DFT results

When the (001) surface of Pb8Fe2O11 (P4/nnc) is calculated with r²SCAN, the adsorption energy of CO by the try's functional is -0.18 eV, the adsorption energy of H2O by the try's functional is -0.67 eV and the adsorption energy of CO less that of H2O by the try's functional is 0.49 eV. When hydrogen at an interstitial site in Ta2Sn2ZrGaLiO13 (P21) is calculated with the study of a defect in HSE06 (with r²SCAN's lattice and size correction), the defect's donor level by HSE06, below the conduction-band bottom is 0.74 eV, the defect's acceptor level by HSE06, above the valence-band top is 4.66 eV, the defect's deepest level by HSE06, from the nearer band edge is 0.74 eV and the formation energy of interstitial H⁺ at the valence-band top, from H2 gas, by HSE06 is -2.96 eV. When Hg7Si12O24 (P6/mmm) is calculated with HSE, the formation energy is -2.4 eV/atom. We ran DD-RSH-CAM with spin-orbit coupling on HfCdMgS4 (Imma) and found that its calculated excess of the least direct gap over the band gap by DD-RSH-CAM is 0.00 eV. We ran GGA-PBEsol on Hf2GeN4 (Fd-3m) and found that its bulk modulus is 221 GPa. When Bi3AuNi (P63mc) is calculated with r²SCAN+rVV10, the volume is 24 Å³/atom. When AlMg2NaO4 (Pmn21) is calculated with HSE, the calculated band gap is 5.4 eV. We ran r²SCAN+rVV10 on BeRb2SiTe2Se2 (C2/c) and found that its formation energy is -0.9 eV/atom. When TcTl7P8O16F16 (C2/m) is calculated with r²SCAN+rVV10 (remark: the magnetic order is undecided), the net magnetic moment is 0.1 μB/atom. We ran GGA-PBEsol on a (001) slab of ZrSiS (zirconium silicon sulfide) (P4/nmm) and found that its surface energy is 0.5 J/m2. We ran HSE on PaSc7Bi7AcSr16O48 (P1) and found that its formation energy is -2.6 eV/atom. We ran r²SCAN on a (331) slab of RuMnTe (F-43m) and found that its surface energy is 1.1 J/m2. We ran r²SCAN+rVV10 on Bi3Sr8SbTe2 (P1) and found that its net magnetic moment is 0.0 μB/atom. We ran G0W0@r²SCAN (with r²SCAN's spin-orbit coupling added) on SnSO4F2 (P21/c) and found that its calculated least direct gap by G0W0 with spin-orbit coupling is 6.16 eV and its calculated excess of the least direct gap over the band gap by G0W0 with spin-orbit coupling is 0.08 eV. We ran GGA-PBEsol on Ru36La12Si23C (P-6m2) and found that its volume is 16 Å³/atom. We ran HSE06 (on a learned potential's structures, which DFT didn't relax again where its forces were small, with any size correction from that potential's own relaxations, and in HSE06's lattice) on Mg6GeO8 (Cmmm) (ion: Cu, by: interstitial, directions: 1) (remark: here with no correction for the supercell's size) and found that its migration barrier for interstitial Cu along the easiest path, by HSE06 is 4.80 eV. We ran r²SCAN on Sr3LaTa3O13 (P1) (remark: without LO-TO splitting) and found that its highest zone-center phonon frequency is 925 cm-1. We ran r²SCAN on Al4Sc9N6 (Cmcm) and found that its density is 3.66 g/cm³, its energy above competing phases is 96 meV/atom, its cohesive energy is 5.65 eV/atom and its states at Fermi level is 0.26 per eV per atom. When V2Ta3Si3B (P63/mcm) is calculated with r²SCAN, the volume is 13 Å³/atom. We ran r²SCAN+rVV10 on Ga4SrSe7 (Pmn21) and found that its shear modulus is 11 GPa and its Young's modulus is 30 GPa. When hydrogen at an interstitial site in Cu2ZnSiSe4 (copper zinc silicon selenide) (P-42m) is calculated with r²SCAN, against HSE06's band edges, the defect's donor level, below the conduction-band bottom is 0.46 eV, the defect's acceptor level, above the valence-band top is 0.71 eV, the defect's deepest level, from the nearer band edge is 0.46 eV and the formation energy of interstitial H⁺ at the valence-band top is 1.19 eV. We ran HSE on C3S2 (carbon subsulfide) (Cmce) and found that its calculated least direct gap is 2.55 eV. We ran r²SCAN on ZnAg3 (P-6m2) and found that its formation energy is 0.0 eV/atom. When X2-Lu2SiO5 (C2/c) is calculated with r²SCAN+rVV10, the shear modulus is 69 GPa and the Young's modulus is 169 GPa. Measurements on it find a shear modulus of 71 GPa (polycrystal, 295 K, impulse excitation) and a Young's modulus of 176 GPa (polycrystal, 295 K, impulse excitation).